DFT results

Sr2CuReO6 in I4/m was studied in r2SCANh, where its computed minimum direct energy gap equals 0.88 eV and its crystallographic density D_x equals 6.91 g/cm3.
LiAgPdI6 in R3 was studied in r²SCAN, where its r2SCAN electronic dielectric constant equals 15.68.
Within GGA-PBE, cubic SnPtNb in #216 is found to have a largest atomic magnetic moment of 0.61 μ_B, a saturation magnetization of 0.17 T, an abs(P(E_F)) of 71 % and an energetic preference for ferromagnetism over the lowest-lying alternative ordering of 29 meV per magnetic atom.
rock-salt HoS was studied in r²SCAN, where its shear modulus G equals 50 GPa and its Young's modulus E equals 130 GPa.
Within GGA-PBE, Li8Ga3 in R-3m is found to have a volume of 15.9 A^3/atom.
orthorhombic BaIBr in #62 was studied in an optimally tuned hybrid with spin-orbit coupling, where its computed band gap equals 5.41 eV. As measured, it has a band gap of 5.58 eV (measured exciton peak).
hexagonal PdMnAs in #189 was studied in r²SCAN, where its crystallographic density D_x equals 8.11 g/cm3, its signed distance to the hull of all other phases (positive above) equals 30 meV/atom, its cohesive energy (E_coh) equals 3.83 eV per atom and its density of states at the Fermi energy equals 0.29 per eV per atom.
Within r²SCAN, orthorhombic CdTlF3 in #38 is found to have a volume of 17.2 A^3/atom.
Within r2SCAN+rVV10, hexagonal LaNaS2 in #194 is found to have an E_f of -2.10 eV per atom.
trigonal ZnMg2P2 in #156 was studied in HSEsol, where its volume equals 18.0 A^3/atom.
Within r2SCAN+rVV10, monoclinic Hf3Bi2Lu2S12 in #12 is found to have an energy per unit area required to peel a layer from the bulk of 18.4 meV Å⁻².
Within r2SCAN+rVV10, orthorhombic Ba2RaSb2 in #62 is found to have a computed band gap of 0.63 eV.